When unstrained ZnS (F-43m) is measured, the highest zone-centre phonon is 277 cm⁻¹ (Raman scattering at room temperature).
Q: What does Stillinger-Weber (force field) give for zinc-blende ZnS (+0.75% shear strain between [001] and [110]) (remark: without LO-TO splitting)?
A: The highest-frequency Γ mode without LO–TO splitting is 474 cm^-1.

Task: estimate the SevenNet-l3i5 (machine-learned potential) result for Hf₃NbS₈ in I4̄2m (remark: without LO-TO splitting).
Answer: highest-frequency Γ mode without LO–TO splitting 379 cm^-1

Task: estimate the SevenNet-0+D3(BJ) (machine-learned potential) result for AgH₃Li₂ in C2/m (remark: without LO-TO splitting).
Answer: highest-frequency Γ mode without LO–TO splitting 932 cm^-1

Task: estimate the PET-OMat-S (machine-learned potential) result for TaMoCo4Ni2 in Amm2 (remark: without LO-TO splitting).
Answer: highest-frequency Γ mode without LO–TO splitting 282 cm^-1

Task: estimate the r2SCAN+rVV10 result for AsB₂Sb in P3m1 (-2.4% biaxial strain in the (0001) plane) (remark: without LO-TO splitting).
Answer: highest-frequency Γ mode without LO–TO splitting 701 cm^-1

Task: estimate the SevenNet-0 (machine-learned potential) result for MoSi2-type AlAu₂ (at 12 GPa) (remark: without LO-TO splitting).
Answer: highest-frequency Γ mode without LO–TO splitting 217 cm^-1

Q: What does DFT (PBEsol) give for As₂Ga₂InSb in I4̄m2 (remark: without LO-TO splitting)?
A: The highest-frequency Γ mode without LO–TO splitting is 238 cm^-1.

Task: estimate the DFT (PBEsol) result for ordered Sc₀.₅In₀.₅N in Pmn2₁ (+0.8% uniaxial strain along [001]) (remark: without LO-TO splitting).
Answer: highest-frequency Γ mode without LO–TO splitting 618 cm^-1

Q: What does MACE-MPA-0 (machine-learned potential) give for AsCoPPt in Pmm2 (remark: without LO-TO splitting)?
A: The highest-frequency Γ mode without LO–TO splitting is 296 cm^-1.

Q: What does SevenNet-l3i5 (machine-learned potential) give for CoIrO₆Sc₂ in C2/m (remark: doubtful: it relaxed to a cell whose proportions differ from the given one's by over 8%; without LO-TO splitting)?
A: The highest-frequency Γ mode without LO–TO splitting is 602 cm^-1.

Task: estimate the MACE-MPA-0 (machine-learned potential) result for RhCu2Al3 in Fmm2 (remark: without LO-TO splitting).
Answer: highest-frequency Γ mode without LO–TO splitting 369 cm^-1

Q: What does SevenNet-l3i5+D3(BJ) (machine-learned potential) give for GeSiS4 in P-4m2 (remark: without LO-TO splitting)?
A: The highest-frequency Γ mode without LO–TO splitting is 584 cm^-1.

Task: estimate the SevenNet-l3i5 (machine-learned potential) result for CaPbZr2O6 in Pmm2 (remark: without LO-TO splitting).
Answer: highest-frequency Γ mode without LO–TO splitting 715 cm^-1

In the lab, Si0.5Ge0.5 (diamond-type random alloy, Fd-3m) shows a highest zone-centre phonon of 490 cm⁻¹ (film, 300 K, Raman scattering).
Task: estimate the DFT (PBE) result for ordered Si₀.₅Ge₀.₅ in P2₁/m (-1.2% biaxial strain in the (001) plane) (remark: without LO-TO splitting).
Answer: highest-frequency Γ mode without LO–TO splitting 482 cm^-1

Experimentally, unstrained CdO (rocksalt, Fm-3m) has a highest zone-centre phonon of 262 cm⁻¹ (infrared measurements).
Q: What does DFT (PBEsol) give for wurtzite cadmium(II) oxide (-1% biaxial strain in the (0001) plane) (remark: without LO-TO splitting)?
A: The highest-frequency Γ mode without LO–TO splitting is 450 cm^-1.

Q: What does rev-vdW-DF2 give for OTeW in P6̄m2 (on the lattice of WOSe) (remark: doubtful: differences from other cells or methods may come from unequal k-meshes, smearings or other settings; without LO-TO splitting)?
A: The highest-frequency Γ mode without LO–TO splitting is 675 cm^-1.

In experiments on MnS (rock salt, Fm-3m), the highest zone-centre phonon is 185 cm⁻¹ (infrared reflectance).
Q: What does DFT (r2SCAN) give for manganese monosulfide (MnS) in Fm3̄m (remark: not the ground state; without LO-TO splitting)?
A: The highest-frequency Γ mode without LO–TO splitting is 174 cm^-1.

Q: What does DFT (PBEsol) give for ordered HgBr₀.₅I₀.₅ in I4mm (remark: without LO-TO splitting)?
A: The highest-frequency Γ mode without LO–TO splitting is 195 cm^-1.

Q: What does DFT (r2SCAN) give for ordered KCl₀.₅I₀.₅ in P4/mmm (remark: without LO-TO splitting)?
A: The highest-frequency Γ mode without LO–TO splitting is 154 cm^-1.

In experiments on unstrained C (diamond, Fd-3m), the highest zone-centre phonon is 1331 cm⁻¹ (Raman).
Q: What does DFT (PBE) give for C in Fd-3m (+1.2% biaxial strain in the (001) plane) (remark: without LO-TO splitting)?
A: The highest-frequency Γ mode without LO–TO splitting is 1287 cm^-1.

As measured, unstrained CuInSe2 (I-42d) has a highest zone-centre phonon of 212 cm⁻¹ (unpolarised far-infrared reflectivity).
Q: What does DFT (r2SCAN) give for CuInSe2 in P-4m2 (+2% biaxial strain in the (001) plane, other dimensions held) (remark: without LO-TO splitting)?
A: The highest-frequency Γ mode without LO–TO splitting is 195 cm^-1.

Task: estimate the DFT (r2SCAN) result for fluorite-type CoSi2 in Fm-3m (remark: without LO-TO splitting).
Answer: highest-frequency Γ mode without LO–TO splitting 348 cm^-1

Q: What does MACE-MPA-0 (machine-learned potential) give for AuFePt₂ in P4/mmm (remark: not the ground state; without LO-TO splitting)?
A: The highest-frequency Γ mode without LO–TO splitting is 170 cm^-1.

Task: estimate the SevenNet-0+D3(BJ) (machine-learned potential) result for In2Ga2SSe3 in P3m1 (-2% uniaxial strain along [11-20]) (remark: without LO-TO splitting).
Answer: highest-frequency Γ mode without LO–TO splitting 269 cm^-1